Relaxed structures from a DFT study of interstitial F in LiTaO3 (R3c)

They can include metastable forms and reference structures, such as a clean host or a free molecule. Learned potentials proposed many of the starting structures, and made any amorphous part.

A periodic cell (FLi16O48Ta16, charge +4, atomic moments summing to 0.9 μB), relaxed in r2SCAN with forces of up to 0.48 eV/Å left:
81
Lattice="5.1374 -8.8982 0 -5.1374 -8.8982 0 -5.1374 -2.9661 -9.201" pbc="T T T"
Li -7.677 -16.257 -9.127
Li -2.492 -16.033 -8.959
Ta -5.144 -14.836 -8.51
Ta -2.589 -10.405 -8.471
Ta -5.124 -5.887 -8.467
Ta -7.654 -10.469 -8.438
O -4.235 -19.459 -7.607
O -4.126 -16.145 -7.559
O -6.796 -15.086 -7.575
O -7.113 -8.836 -7.59
O -1.641 -15.031 -7.543
O -4.532 -13.294 -7.522
O -6.747 -11.765 -7.473
O -1.618 -11.739 -7.518
O -4.255 -10.565 -7.535
O -1.951 -8.869 -7.529
O -4.15 -7.213 -7.491
O -4.481 -4.354 -7.523
Li -7.719 -13.432 -7.199
Li -5.139 -17.775 -6.945
Li -2.611 -13.425 -6.944
Li -5.179 -8.827 -6.914
Ta -2.586 -16.329 -6.199
Ta -5.093 -11.815 -6.247
Ta -0.102 -11.838 -6.248
Ta -2.574 -7.438 -6.197
O -3.192 -14.736 -5.294
O -0.665 -10.301 -5.27
O -6.071 -7.65 -5.273
O -3.496 -3.054 -5.26
O -3.597 -17.59 -5.2
O -6.094 -13.213 -5.181
O -0.995 -13.151 -5.203
O -3.494 -12.018 -5.23
O -5.809 -10.35 -5.243
O -3.579 -8.734 -5.216
O -0.94 -7.593 -5.234
O -3.189 -5.861 -5.194
Li -5.143 -5.974 -4.818
Li -5.038 -14.904 -4.744
Li -2.587 -19.142 -4.557
Li -2.575 -10.327 -4.573
Ta -2.553 -4.254 -4.205
Ta -2.672 -13.289 -3.956
Ta -5.16 -8.921 -3.931
Ta -0.054 -8.919 -3.922
F 0.755 -13.478 -3.098
O -1.67 -18.026 -2.965
O -4.307 -13.572 -2.973
O -1.694 -9.147 -2.965
O -4.571 -7.303 -2.985
O 0.492 -7.303 -2.954
O -1.747 -14.738 -2.946
O -1.969 -11.85 -2.913
O -4.169 -10.202 -2.913
O 0.982 -10.169 -2.921
O -1.997 -2.958 -2.924
O -1.959 -5.747 -2.633
Li 2.406 -7.565 -2.47
Li -2.73 -7.635 -2.373
Li -0.059 -2.966 -2.283
Li -0.046 -11.787 -2.248
Ta -0.329 -14.902 -1.751
Ta -2.591 -10.399 -1.611
Ta 2.573 -10.363 -1.59
Ta 0.126 -5.968 -1.54
O -2.635 -5.17 -1.505
O -3.421 -6.108 -0.897
O -0.579 -13.329 -0.71
O -3.184 -8.791 -0.672
O 1.926 -8.785 -0.672
O -0.969 -16.178 -0.587
O -3.578 -11.695 -0.596
O 1.549 -11.654 -0.62
O -0.953 -10.603 -0.638
O -0.967 -7.204 -0.568
O 1.72 -6.097 -0.618
O -0.567 -4.368 -0.647
O -0.932 -1.676 -0.624
Li 0.021 -8.943 -0.151
Li -5.081 -8.912 -0.045

A periodic cell (FLi16O48Ta16, charge +5), relaxed in HSE06 with forces of up to 0.26 eV/Å left:
81
Lattice="5.1374 -8.8982 0 -5.1374 -8.8982 0 -5.1374 -2.9661 -9.201" pbc="T T T"
Li -5.107 -3.036 -9.116
Ta -5.01 -14.819 -8.456
Ta -2.503 -10.421 -8.533
Ta -7.762 -10.328 -8.49
Ta -5.128 -5.973 -8.459
O -4.179 -19.529 -7.475
O -1.639 -15.1 -7.525
O -6.727 -14.985 -7.542
O -6.759 -11.737 -7.473
O -4.1 -7.259 -7.478
O -4.554 -4.422 -7.465
O -4.162 -16.194 -7.439
O -4.439 -13.329 -7.387
O -1.589 -11.661 -7.362
O -4.116 -10.663 -7.4
O -7.039 -8.892 -7.436
O -1.957 -8.911 -7.402
Li -5.088 -8.939 -7.292
Li -2.472 -13.39 -7.086
Li -2.678 -4.441 -6.856
Li -0.016 -8.996 -6.837
Ta -5.328 -11.848 -6.31
Ta -2.435 -7.26 -6.307
Ta -2.634 -16.388 -6.248
Ta 0.036 -11.909 -6.13
Li -2.324 -10.163 -5.86
O -3.212 -14.781 -5.19
O -5.676 -10.275 -5.22
O -0.558 -10.32 -5.22
O -3.551 -8.677 -5.171
O -6.085 -7.476 -5.158
O -3.147 -5.857 -5.236
O -3.483 -3.215 -5.161
O -3.543 -17.603 -5.142
O -6.081 -13.154 -5.148
O -1.034 -13.134 -5.064
O -0.992 -7.673 -5.142
O -3.573 -11.917 -4.825
Li -4.985 -5.825 -4.656
Li 2.521 -10.436 -4.534
Li -0.02 -5.967 -4.513
O -3.256 -10.855 -4.12
Ta -5.34 -8.707 -4.002
Ta -2.512 -4.484 -3.858
Ta -2.493 -13.695 -3.834
Ta -0.014 -8.973 -3.829
O -4.079 -10.587 -3.11
O -1.634 -18.043 -2.89
O 0.955 -13.687 -2.911
O 1.019 -10.237 -2.859
O -4.414 -7.53 -2.858
O 0.612 -7.421 -2.873
O -1.507 -5.775 -2.875
O -1.938 -2.954 -2.864
O -1.529 -14.884 -2.831
O -4.091 -13.618 -2.83
O -1.65 -9.231 -2.831
F -1.77 -12.046 -2.676
Li -2.515 -7.464 -2.424
Li 0.174 -11.968 -2.315
Li 2.483 -7.549 -2.213
Li -0.04 -3.202 -2.184
Ta 2.631 -10.425 -1.564
Ta 0.06 -14.859 -1.528
Ta 0.016 -6.014 -1.549
Ta -2.434 -10.343 -1.387
O -0.548 -13.342 -0.579
O -3.536 -11.677 -0.607
O 1.601 -11.717 -0.561
O 1.993 -8.882 -0.587
O 1.666 -6.202 -0.559
O -3.426 -6.143 -0.575
O -0.564 -4.434 -0.6
O -0.889 -1.726 -0.593
O -0.909 -16.182 -0.512
O -0.848 -10.552 -0.494
O -3.201 -8.891 -0.547
O -0.968 -7.28 -0.516
Li -2.558 -13.365 -0.129
Li 0.105 -8.854 -0.106
Li -2.456 -4.433 -0.124

A periodic cell (FLi16O48Ta16, charge +5), relaxed in DD-RSH-CAM with forces of up to 0.16 eV/Å left:
81
Lattice="5.1374 -8.8982 0 -5.1374 -8.8982 0 -5.1374 -2.9661 -9.201" pbc="T T T"
Li -5.1 -3.033 -9.132
Ta -5.009 -14.821 -8.457
Ta -2.504 -10.417 -8.518
Ta -7.764 -10.331 -8.482
Ta -5.122 -5.965 -8.458
O -4.168 -19.541 -7.466
O -1.622 -15.1 -7.515
O -6.718 -14.987 -7.531
O -6.757 -11.713 -7.452
Li -5.087 -8.942 -7.494
O -4.089 -7.24 -7.477
O -4.557 -4.422 -7.46
O -4.146 -16.172 -7.435
O -4.459 -13.333 -7.381
O -1.583 -11.657 -7.357
O -4.116 -10.675 -7.404
O -7.05 -8.889 -7.432
O -1.971 -8.924 -7.374
Li -2.491 -13.379 -7.152
Li -0.008 -9 -6.831
Li -2.675 -4.421 -6.838
Ta -5.327 -11.836 -6.303
Ta -2.43 -7.255 -6.321
Ta -2.629 -16.386 -6.249
Ta 0.025 -11.913 -6.131
Li -2.286 -10.105 -5.821
O -3.201 -14.792 -5.167
O -6.105 -13.141 -5.154
O -5.661 -10.286 -5.195
O -0.531 -10.32 -5.223
O -3.546 -8.68 -5.16
O -3.135 -5.877 -5.217
O -3.503 -3.241 -5.15
O -3.547 -17.586 -5.143
O -1.004 -7.687 -5.141
O -6.1 -7.47 -5.14
O -1.04 -13.119 -5.049
O -3.603 -11.962 -4.794
Li -4.979 -5.827 -4.669
Li 2.458 -10.452 -4.529
Li -0.036 -5.972 -4.526
O -3.277 -10.881 -4.137
Ta -5.363 -8.708 -4.009
Ta -2.513 -4.488 -3.858
Ta -2.496 -13.699 -3.83
Ta -0.013 -8.961 -3.838
O -4.029 -10.611 -3.128
O -1.631 -18.05 -2.886
O 0.966 -13.706 -2.905
O 1.034 -10.223 -2.872
O -4.441 -7.546 -2.851
O 0.597 -7.43 -2.853
O -1.498 -5.764 -2.87
O -1.955 -2.961 -2.854
O -1.529 -14.861 -2.809
O -4.076 -13.64 -2.8
O -1.634 -9.247 -2.83
F -1.788 -12.037 -2.668
Li -2.543 -7.468 -2.47
Li 0.166 -11.973 -2.351
Li 2.484 -7.543 -2.204
Li -0.041 -3.21 -2.192
Ta 2.631 -10.425 -1.57
Ta 0.065 -14.867 -1.521
Ta 0.012 -6.012 -1.547
Ta -2.418 -10.34 -1.378
O -0.531 -13.338 -0.578
O -3.532 -11.656 -0.607
O 2.019 -8.877 -0.587
O -3.434 -6.158 -0.568
O -0.55 -4.441 -0.578
O -0.897 -1.741 -0.593
O -0.916 -16.16 -0.494
O 1.6 -11.692 -0.546
O -0.841 -10.552 -0.488
O -3.175 -8.89 -0.542
O -0.957 -7.256 -0.483
O 1.646 -6.212 -0.53
Li -2.555 -13.361 -0.212
Li 0.119 -8.853 -0.138
Li -2.454 -4.432 -0.139
